DFT results

Crystal & Space group & Theory & Result & lab value \\
\hline
Ba$_4$Ir$_2$O$_9$ & P$\bar{3}$m1 & HSE & calculated VBM–CBM gap 0.00 eV & - \\
CdAlCrO$_4$ & P4$_1$22 & r2SCAN+U & number of electrons in occupied 2p states per O atom 5.2; oxygen 2p band centre (filled states only, valence band top at zero) -3.12 eV & - \\
Y$_2$NiAuGa$_4$ & Amm2 & r²SCAN & number of electrons in occupied 4d states per Y atom 2.2; occupied Y 4d band centre relative to E$_F$ -2.72 eV; number of electrons in occupied 3d states per Ni atom 8.8; occupied Ni 3d band centre relative to E$_F$ -1.88 eV; number of electrons in occupied 5d states per Au atom 9.4; occupied Au 5d band centre relative to E$_F$ -5.78 eV & - \\
CuNbO$_3$ & R$\bar{3}$ & r²SCAN & E$_{hull}$ 106 meV per atom; crystal binding energy relative to isolated atoms 5.84 eV/atom; ρ 5.97 g/cc & - \\
BaSrAs$_2$ & P$\bar{6}$2m & r2SCAN+rVV10 & Bader partial charge averaged over Ba sites 1.30 e; Bader partial charge averaged over Sr sites 1.41 e; Bader partial charge averaged over As sites -1.35 e & - \\
Hf6MoZn5 & Cmmm & r²SCAN & volume per atom 17.9 Å3/atom & - \\
RaPbCl4 & P4/mmm & r2SCAN+rVV10 & volume per atom 31.3 Å3/atom & - \\
KTl$_2$F$_8$ & C2/m & r²SCAN & absolute difference between majority- and minority-spin VBM energies 0.04 eV; energy of the other spin channel's band edge above the conduction band minimum 1.50 eV & - \\
3R-molybdenum(IV) telluride & - & r2SCAN+rVV10 & shear modulus μ 26.8 GPa; modulus of elasticity in tension 65.5 GPa; negative ratio of transverse to axial strain 0.22; ρ 7.53 g/cc; bulk modulus B 31.9 GPa; universal anisotropy index A^U 2.4 & MoTe2 (P63/mmc): density = 7.7 g/cm³, bulk modulus = 39.4 GPa (by x-ray diffraction under pressure, on a powder) \\
Ni$_5$PdPt$_6$ & Immm & r²SCAN & saturation magnetization 0.51 T; spin polarization at the Fermi level -61 % & - \\
Bi4Mg(P2O7)4 & P1 & r²SCAN & calculated VBM–CBM gap 0.46 eV & - \\
YMnTeO$_6$ & C2/c & r2SCAN+U & Bader partial charge averaged over Y sites 2.36 e; Bader partial charge averaged over Mn sites 1.86 e; Bader partial charge averaged over Te sites 3.45 e; Bader partial charge averaged over O sites -1.28 e & - \\
Ca$_6$La$_2$Mn$_7$CrO$_{24}$ & P$\bar{1}$ & r2SCAN+U & ΔH$_f$ -2.69 eV/atom & - \\
TiTaZn2 & P4mm & r²SCAN & d$_{NN}$(Zn–Zn) 2.63 Å; Ti–Zn nearest-neighbor distance 2.80 Å; d$_{NN}$(Ta–Ta) 2.81 Å & - \\
CeCo9Ga4 & I4/mcm, No. 140 & r²SCAN & calculated VBM–CBM gap 0.00 eV & - \\
CrFe$_2$Ir & I$\bar{4}$m2 & r²SCAN & net magnetic moment μ 0.80 μB per atom & - \\